Simulation summary

| crystal | space group | system | theory | remark | result | experiment |
|---|---|---|---|---|---|---|
| LiH | Fm-3m | +1% biaxial strain in the (001) plane | PBEsol | - | volume 8.0 Å³ per atom | unstrained LiH (Fm-3m): volume = 8.16 Å³/atom (diffraction) |
| Sn2SeTe | R-3m | +4.5% uniaxial deformation along [1-100] | PBE | - | strain averaged over the two transverse directions -1.322 % | - |
| FeLiS2O8 | C2/m | - | PBE+U | - | orientationally averaged effective hole mass (harmonic average) 1.870 m_0; maximum site-projected spin moment 4.176 Bohr magnetons | FeLiS2O8 (P21/c): ordered moment = 4.33 μB (for Fe, 1.85 K, neutron powder diffraction) |
| rock-salt PbSe | Fm-3m | - | MS2 | - | volume 28.7 Å³ per atom | volume = 28.71 Å³/atom (diffraction) |
| Sr3Co2O5Cl2 | I4/mmm | - | PBE+D3(BJ) | - | average DOS within approximately ±0.4 eV of the Fermi level 0.576 states/eV per atom; spin polarization near E_F -67.32 % | - |
| Zn4Te2SSe | Amm2 | - | Stillinger-Weber (force field) | - | volume 24.9 Å³ per atom | - |
| GeSnO4 | P321 | - | PBEsol | - | enthalpy of formation -1.43 eV atom⁻¹ | - |
| Pb3SnTi2O9 | P-3m1 | - | SevenNet-l3i5 (machine-learned potential) | - | bulk modulus 121 GPa | - |
| NiMnCo | P3m1 | fixed CoPtNi cell | PBEsol | - | Fermi velocity averaged over the Fermi surface 1.810 10⁵ m/s; direction-averaged ω_p 4.588 eV; bare in-plane plasma frequency ω_p,ab 4.733 eV; free-carrier plasma energy in the c direction 4.284 eV; direction-averaged ρλ 8.484 10⁻¹⁶ Ω m²; bulk resistivity × MFP, basal plane 7.482 10⁻¹⁶ Ω m² | - |
| WReSe4 | P-6m2 | - | PBE | - | net spin moment 0.00 Bohr magnetons per atom | - |
| SnFe4Hf2C | P4/mmm | - | r2SCAN | doubtful | average DOS within approximately ±0.2 eV of the Fermi level 0.073 states/eV per atom | - |
| B20 CoSi | P213 | -4.5% biaxial strain in the (001) plane, other dimensions held | PBEsol | without LO-TO splitting | maximum zone-center phonon frequency (no LO-TO splitting) 527 cm-1 | unstrained CoSi (P213): highest zone-centre phonon = 420 cm⁻¹ (single crystal, infrared reflectivity) |